First-principles data

C26H12Cl4GaS14 (P21/m) was studied in r2SCAN+D3(BJ) (remark: doubtful: the average over energy may be far from the value at the Fermi level itself, and can even change the other way), where its density of states N(E) averaged over approximately EF ± 0.4 eV equals 0.054 states/eV per atom.

In experiments on AgGaTe2 (I-42d), the volume is 29.51 Å³/atom (diffraction). Within DFT (r2SCAN), AgGaTe2 (P-4m2) is found to have an atomic volume of 30.7 Å³/atom.